formula & symmetry & system & method & theoretical band-gap energy [eV] & measured \\
\hline
4H-SnS2 & P63mc & sheet, 3 layers & PBE+D3(BJ) & 1.3 & bulk SnS2 (4-layer polytype, P63mc): band gap 2.22 eV (optical absorption) \\